First-principles data

1. Ta5Pd in P4/mmm, (101) surface, 12.4 Å film: TM calculated energy band gap 0.00 eV
2. orthorhombic Ti$_3$Rh$_2$Cu$_2$Al in No. 25: LDA calculated energy band gap 0.00 eV
3. hexagonal Y$_3$AgAl$_3$Ge$_2$ in No. 189: r²SCAN calculated energy band gap 0.00 eV
4. trigonal CoPt$_2$Ni$_2$Si$_4$(11$\bar{2}$0) slab in No. 156, 7.8 Å thick: HISS calculated energy band gap 0.00 eV
5. tetragonal Ta$_4$Rh$_5$(100) slab in No. 139, 8.4 Å thick: r²SCAN calculated energy band gap 0.00 eV
6. TiSiC2 in P3m1, (11-20) surface, 9.7 Å film: GLLB-SC calculated energy band gap 1.93 eV
7. BaRh2GeP in I4mm, (100) surface, 8.0 Å film: HSE06 calculated energy band gap 0.00 eV
8. Cu4C4N4Se3S in R3m: MVS calculated energy band gap 2.71 eV
9. Y3PdAl5 in P-62m, (10-10) surface, 6.0 Å film: HSE06 calculated energy band gap 0.00 eV
10. monoclinic Zn$_2$Ga$_2$Al$_3$ in No. 12: HSE03 calculated energy band gap 0.00 eV
11. BaAgSi, (11$\bar{2}$0)-oriented slab, ca. 11 Å thick, in the ordered crystal's own setting, outermost Ag sites occupied by Cu: r²SCAN calculated energy band gap 0.00 eV
12. tetragonal TaRh$_2$Zn in No. 139: r²SCAN calculated energy band gap 0.00 eV
13. cubic HfIrCoAl(110) slab in No. 216, 4.3 Å thick: HISS calculated energy band gap 0.00 eV
14. cubic HfZrMoZn(110) slab in No. 216, 4.7 Å thick: HSEsol+SOC calculated energy band gap 0.00 eV
15. CoPtNi2 in P4mm, (110) surface, 5.5 Å film: HSE06 calculated energy band gap 0.00 eV
16. monoclinic YHSe$_2$ in No. 11, two-dimensional (2D) nanosheet, 1-layer: HSE06+D3 calculated energy band gap 2.69 eV
17. hexagonal VNi$_6$Ge$_6$(10$\bar{1}$1) slab in No. 191, 3.8 Å thick: r²SCAN calculated energy band gap 0.00 eV
18. rhombohedral IrRhNi$_2$Al$_4$(11$\bar{2}$0) slab in No. 166, 8.3 Å thick: HSE06 calculated energy band gap 0.00 eV
19. Mo4Al3SiGe4 in Imm2: HSE06 calculated energy band gap 0.00 eV
20. KCaBrI2 in P21/m: r²SCAN calculated energy band gap 4.40 eV
21. Cu2GeO3 in Cc: GGA-PBEsol (remark: doubtful: the gap is so narrow that the bands may be crossed or inverted) calculated energy band gap 0.12 eV
22. monoclinic ZrSi$_2$O$_6$(001) slab in No. 15, 5.1 Å thick: HSE06 calculated energy band gap 5.26 eV
23. Cd4SnS3Te2 in R3m: BEEF-vdW calculated energy band gap 0.00 eV
24. PbRuTeO6 in P312, (11-20) surface, 10.5 Å film: HSE03 calculated energy band gap 0.76 eV
25. tetragonal Pd$_2$Ni(001) slab in No. 139, 5.4 Å thick: r²SCAN calculated energy band gap 0.00 eV
26. monoclinic AgBS$_2$(001) slab in No. 4, 14.2 Å thick: HSE06 calculated energy band gap 2.15 eV
27. cubic LaYRuCu(110) slab in No. 216, 4.9 Å thick: r²SCAN calculated energy band gap 0.00 eV
28. Cu$_2$P, (111)-oriented slab, approximately 12 Å thick, with Au on the outermost Cu sites: HISS+SOC calculated energy band gap 0.00 eV
29. Ba2La4As3N2 in I4/mmm: vdW-DF3-opt2 calculated energy band gap 0.00 eV
30. zinc-blende InSb: HSE06 calculated energy band gap 0.25 eV [measured: band gap = 0.23 eV (zinc blende, literature experimental data extrapolated to 0 K)]
31. orthorhombic InGa$_4$PAs$_4$(010) slab in No. 44, 6.0 Å thick: HSE06 calculated energy band gap 0.75 eV
32. orthorhombic YPtAl in No. 62: vdW-DF2 calculated energy band gap 0.00 eV